Calculations on Ba2SrTi3O9 (Pmm2) (+2% uniaxial strain along [010]) with r²SCAN yield a volume per atom of 13 Å3/atom.
With rev-vdW-DF2, we obtain for GeBiSb<sub>3</sub>Te<sub>7</sub> (P3m1, No. 156) (ε<sub>biax</sub> = +0.5% in the (0001) plane) a volume per atom of 32 Å3/atom.
Calculations on ZrTaWN<sub>3</sub> (P3m1, No. 156) (at 5 GPa) with PET-OMAD-S (machine-learned potential) yield a volume per atom of 11 Å3/atom.
With PBEsol, we obtain for ordered PbHf<sub>0.5</sub>Ti<sub>0.5</sub>O<sub>3</sub> (P4/mmm, No. 123) a volume per atom of 13 Å3/atom.
Calculations on Li2ZnTiH8 (P-1) (at 5 GPa) with PBEsol yield a volume per atom of 7 Å3/atom.
With PBE, we obtain for RuCoNi3Al5 (Amm2) (+3% uniaxial strain along [010]) a volume per atom of 13 Å3/atom.
With AM05, we obtain for Cs2CuSbF6 (P4/mmm) (at 10 GPa) a volume per atom of 16 Å3/atom.
Calculations on tetragonal zirconium dioxide with PBEsol yield a volume per atom of 11 Å3/atom. Experiment gives it a volume of 11.16 Å³/atom (diffraction).